Q: What does RPBE//r2SCAN+rVV10 give for the etch step (*N)2(*NH)SiF + HF(g) → (*N)2SiF2···*NH2 (HF adding across the Si-N back bond (to *NH); biaxially strained by -4%) on (0001) surface of β-Si<sub>3</sub>N<sub>4</sub> terminated by NH<sub>2</sub> (6.0 nm⁻²) and NH (6.0 nm⁻²) (lateral cell size: 1.38 nm²) (remark: not checked against measurements)?
A: The adsorption energy before reaction (negative if bound) is -0.22 eV and the reaction energy (from the separated reactants to the product) is 0.86 eV.

Q: What does ωB97M-V//r2SCAN+rVV10 give for NO adsorbed on hydroxylated anatase TiO2(001), with 4.7 terminal OH per nm² (coverage 0.78 per nm², intact) (remark: not checked against measurements; the real surface's reconstruction is left out)?
A: The adsorption energy (negative if bound) is -0.19 eV.

Task: estimate the ωB97M-V//ωB97X-D3(BJ) result for the gas-phase dissociative electron attachment e⁻ + TiCp(OH) → TiCp⁻ + OH (remark: not checked against measurements; a ground state's spin is unsure).
Answer: thermochemical threshold energy at 0 K 4.98 eV

Q: What does r2SCAN give for Sn incorporated on the La sublattice in hexagonal lanthanum oxide (charge-state-specific ground-state geometry) (remark: not checked against measurements)?
A: The lowest principal value of the elastic dipole (positive if it expands the crystal) (charge -1, Fermi level at the valence band top) is 0.1 eV, the middle principal value of the elastic dipole (positive if it expands the crystal) (charge -1, Fermi level at the valence band top) is 2.8 eV and the highest principal value of the elastic dipole (positive if it expands the crystal) (charge -1, Fermi level at the valence band top) is 2.8 eV.

Task: estimate the ωB97X-D3(BJ) result for gaseous SnCl3Br⁺ (doublet, cation of: bromotrichlorotin).
Answer: shortest Sn-Cl distance (center to ligand) 2.228 Å, longest Sn-Cl distance (center to ligand) 2.324 Å, Sn-Br distance 2.530 Å, smallest Br-Sn-Cl angle 72 degrees, largest Br-Sn-Cl angle 113 degrees and smallest Cl-Sn-Cl angle 115 degrees

Q: What does ωB97M-V//ωB97X-D3(BJ) give for gaseous NiCl2(cod) (name: dichloro(1,5-cyclooctadiene)nickel)?
A: The ground-state spin multiplicity is 3.

Task: estimate the harmonic transition-state theory on rev-vdW-DF2 result for CH<sub>3</sub>NCH<sub>2</sub>(a) → CH<sub>2</sub>NCH<sub>2</sub>(a) + H(a) on the Si-terminated (112) face of the tetragonal polymorph of WSi<sub>2</sub> (remark: this method missed its lab check on barriers; the surface itself rearranges).
Answer: log10 of the forward rate constant in s⁻¹ (200 °C) 6.8, log10 of the forward rate constant in s⁻¹ (300 °C) 7.8 and log10 of the forward rate constant in s⁻¹ (400 °C) 8.5

Task: estimate the ωB97M-V//ωB97X-D3(BJ) result for rearranged CHClBrI⁺ → CClBrI⁺ + H (gas phase) (remark: not checked against measurements).
Answer: dissociation energy at 0 K 2.11 eV

Q: What does HSE06 give for an N dangling bond (backed by two Al and one Ga) with added H near the interface of SiO2 on the polar faces of Al0.25Ga0.75N (1.0 Å into the Al0.25Ga0.75N from interface 2, the N face, (000-1), of Al0.25Ga0.75N against SiO2) (remark: one site in one model; shallow levels aren't counted; a lower structure may be missing)?
A: The stable charge across the gap of Al0.25Ga0.75N is 0.00 e.

Q: What does r2SCAN-D4//PBE0-D3(BJ) give for the gas-phase reaction InH2(iPr) → InH2 + iPr (remark: not checked against measurements)?
A: The bond dissociation enthalpy at 298 K is 197.0 kJ/mol.

Task: estimate the PBEsol result for 4H-Ag (space group P63/mmc).
Answer: lattice constant a 2.864 Å and lattice constant c 9.387 Å
In experiments on it, a = 2.886, c = 10 Å (diffraction).

Q: What does rev-vdW-DF2 give for Al(acac)I adsorbed on Al/Sc-terminated Al3Sc(111) (acac: acetylacetonate) (remark: this method missed its lab check; some starts fell apart, so it may be short-lived)?
A: The formation energy (against Al(s), CH4(g), H2O(g), HI(g) and H2(g)) is 0.97 eV.